Simulation summary

formula & space group & system & functional & remark & top zone-centre optical mode [1/cm] & measured \\
\hline
LiVRhTl & F-43m & - & vdW-DF-C09 & without LO-TO splitting & 432 & - \\
ScSbSeTe2 & R3m & - & PET-OMat-S+D3(BJ) (machine-learned potential) & without LO-TO splitting & 265 & - \\
KNaAl2Ge2 & P4mm & - & PBEsol & without LO-TO splitting & 321 & - \\
RuCo3Si8 & Cmmm & - & GFN1-xTB (tight binding) & without LO-TO splitting & 407 & - \\
InAlS2 & I-42d & - & PBEsol & without LO-TO splitting & 452 & - \\
C38H40Cl6N6O2S2 & P-1 & under 2 GPa pressure & rVV10 & without LO-TO splitting & 3126 & - \\
AuVF6 & R-3 & - & WC & without LO-TO splitting & 604 & - \\
AgCu3Bi3 & I4mm & - & PBEsol & without LO-TO splitting & 146 & - \\
Sc4Al2O & I4/mmm & - & MACE-MPA-0 (machine-learned potential) & without LO-TO splitting & 470 & - \\
Y3Pt2AuIn3 & P-62m & - & SevenNet-l3i5 (machine-learned potential) & without LO-TO splitting & 159 & - \\
SnSeO5 & C2/c & - & PET-OMat-S (machine-learned potential) & without LO-TO splitting & 849 & - \\
LuNi4Ga2Al & R-3m & - & SevenNet-0 (machine-learned potential) & without LO-TO splitting & 351 & - \\
Cl & Cmce & - & LDA & doubtful: it relaxed to a cell whose proportions differ from the given one's by over 8%; without LO-TO splitting & 453 & highest zone-centre phonon 539 cm⁻¹ (Raman spectroscopy) \\
Ta6WPd & I4/mmm & - & HSE06 & without LO-TO splitting & 200 & - \\
Cu2CoGaSe4 & I-42m & - & MACE-MPA-0 (machine-learned potential) & without LO-TO splitting & 220 & - \\
Cu2InSn & Pmmn & Pmmn before relaxation & PET-OMat-S (machine-learned potential) & without LO-TO splitting & 227 & - \\